According to PBEsol on HSE06 bands + spin-orbit coupling, GaAl3N4 (space group #38) has a directionally averaged electron mobility at 300 K of 599.3 cm2/V·s, a μ_e along the stress axis at 300 K of 546.5 cm2/V·s, a mean transverse electron mobility (⊥ to the loading axis, 300 K) of 625.8 cm2/V·s, a directionally averaged hole mobility at 300 K of 62.58 cm2/V·s, a μ_h along the stress axis at 300 K of 135.5 cm2/V·s and a 300 K mobility of holes averaged over directions perpendicular to the stress of 26.12 cm2/V·s. In experiments on Al0.75Ga0.25N (alloy, P63mc), the electron mobility is 26 cm²/(V s) (film, doped, 5.6e+18 carriers per cm³, 295 K, Hall mobility, Hall effect).
According to DFT (PBEsol), NbPdGe (space group #194) has an average volume per atom of 15.5 Å3/atom.